Sn₃PbSr₂O₉ [P4/mmm, No. 123], at 4 GPa | LAK | computed bandgap energy 2.57 eV
Sn4S7Te [R3m] | SevenNet-l3i5 (machine-learned potential) | isotropic shear modulus μ (Hill approximation) 15.93 GPa | aggregate Young's modulus Y (VRH) 41.06 GPa | C11 52.42 GPa | C12 19.40 GPa | C13 20.44 GPa | C33 68.38 GPa
NiCo₂RuSi₈ [P4/mmm, No. 123] | PBEsol | heat of formation -0.50 eV atom⁻¹
Hf₃CaBa₂O₉ [P4/mmm, No. 123] | LDA (remark: doubtful) | harmonic mean of the directional hole effective masses 1.291 m_e
Ta3Nb3C2N [P3] | PBE | density of states within about 0.2 eV of the Fermi energy 0.338 states/eV per atom
Ge₃Sb₄ [P31c, No. 159] | SevenNet-l3i5 (machine-learned potential) | volume 31.9 Å^3/atom
CrMoW₃N₅ [P3m1, No. 156], +1% axial strain in the [0001] direction | PBEsol | volume 9.7 Å^3/atom
rhombohedral TiBaO₃ | PBEsol (remark: doubtful) | computed Eg^dir 2.538 eV; vs measured: TiBaO3 (tetragonal, P4mm): smallest direct gap 3.05 eV (single crystal, 298 K, from k^2 extrapolation, optical absorption edge)
ZnHgSe₂ [P3m1, No. 156], under biaxial strain of +2% in the (0001) plane, other dimensions fixed | PET-MAD-S 1.6 (machine-learned potential) | total energy per atom referenced to zero strain 7.171 meV atom⁻¹ | ⟨σ∥⟩ (tension positive) 2.114 GPa
Fe2PtPd3Ni6 [Pmm2] | PBE | lattice parameter a 3.678 Å | b 3.720 Å | unit-cell edge length c 11.13 Å | D_calc 10.66 g/cm^3 | mean nearest-neighbor separation 2.560 Å
AlInY₆N₈ [C2/m, No. 12], +1.5% axial strain in the [100] direction | PET-OMAD-S (machine-learned potential) | volume 13.4 Å^3/atom
RuNbN2 [P4/mmm] | SevenNet-l3i5 (machine-learned potential) | volume 10.7 Å^3/atom
Zn2CuGeO4 [R3m] | PBEsol | heat of formation -1.11 eV atom⁻¹
TaSbV₂O₁₀ [P4, No. 75] | PBEsol | volume 12.7 Å^3/atom
ZnTe [P6₃mc, No. 186], -1% axial strain in the [0001] direction | PBEsol | total energy per atom referenced to zero strain 0.860 meV atom⁻¹ | uniaxial stress (tension positive) -0.858 GPa
Hg₂AgAu [Pmm2, No. 25], biaxial ε∥ = -0.75%, (001) plane | vdW-DF-cx (remark: doubtful: it includes the strain energy of another functional's geometry) | total energy per atom referenced to zero strain 1.366 meV atom⁻¹
GaInO3 [R3c] | PBEsol | heat of formation -1.79 eV atom⁻¹
Ni₃Pt [C2/m, No. 12], in the ferromagnetic phase | RPBE | net magnetization 0.61 μ_B/atom; vs measured: Ni0.75Pt0.25 (alloy): saturation moment per atom 0.44 μB
Zr₃HfCN₃ [P3m1, No. 156], sheared by +1.5% between the [11̄00] and [0001] axes | PBEsol | density of states within about 0.2 eV of the Fermi energy 0.264 states/eV per atom | total energy per atom referenced to zero strain 1.077 meV atom⁻¹ | tangential stress 1.917 GPa
NbAlO₄ [Pmma, No. 51] | MACE-MPA-0 (machine-learned potential) | bulk modulus 47 GPa
Zn₃CdS₂Se₂ [R3m, No. 160] | r2SCAN | heat of formation -0.87 eV atom⁻¹
VHf₂S₄Se₂, two-dimensional (2D) nanosheet | r2SCAN | density of states within about 0.2 eV of the Fermi energy 0.239 states/eV per atom | spin polarization near the Fermi level 76.94 % | highest spin magnetic moment among all atomic sites 1.224 Bohr magnetons
La₂SrP₂Cl₂ [Cc, No. 9], under biaxial strain of +1% in the (001) plane, other dimensions fixed | HSE06@PBE | computed bandgap energy 1.95 eV
BiCoY₂As [P6₃/mmc, No. 194] | PBE | highest spin magnetic moment among all atomic sites 0.970 Bohr magnetons
Zr₂HfSiO₈ [Cm, No. 8] | r2SCAN (remark: doubtful) | me* 0.99 m_e
K2MoCl6 [Fm-3m], +2.25% biaxial strain in the (111) plane | SCAN | net magnetization 0.22 μ_B/atom
wurtzite MgTe [P63mc], -4.5% biaxial strain in the (0001) plane | PBEsol | εs 7.8; vs measured: unstrained MgTe (β, wurtzite, P63mc): static permittivity 6.1
Sr2CaWO6 [Fm-3m] | PBEsol | computed Eg^dir 2.911 eV; vs measured: Sr2CaWO6 (P21/c): optical gap 3.6 eV (at room temperature, from the onset of optical absorption)
LaSr₃Si₈ [R32, No. 155] | PBE | density of states within about 0.4 eV of the Fermi energy 0.359 states/eV per atom
ZnCd₂S₂Se [Imm2, No. 44], -2.4% axial strain in the [010] direction | PBEsol | longest Zn–X distance (X = first-shell neighbor) 2.454 Å | mean strain normal to the load axis 0.808 %
HCoSe₂ [Cmcm, No. 63] | TPSS (remark: doubtful: it includes the strain energy of another functional's geometry) | heat of formation -0.06 eV atom⁻¹
Mg3Zn2O5 [R-3m] | PBE | lowest q = 0 optical phonon frequency ν_opt (minus sign if imaginary) 91.71 1/cm